Formula  Space group  Theory  Average volume per atom [A^3/atom]  experiment
R-Nb2O5  -  hybrid DFT (HSE06)  14  volume 14.64 Å³/atom (diffraction)
Na5BrCl4  R-3m  DFT (r2SCAN)  23  -
MnN  R3m  hybrid DFT (HSE06)  12  -
PbSn(BO3)2  R-3  DFT (r2SCAN)  12  -
benitoite-type KCaP3O9  -  DFT (r2SCAN)  15  volume 14.88 Å³/atom (293 K, diffraction)
Hf2TiO6  Pbcn  DFT (r2SCAN)  11  -
ErFeRu  Imma  DFT (r2SCAN)  17  -
Ba2BiIrO6  R-3  DFT (r2SCAN)  15  -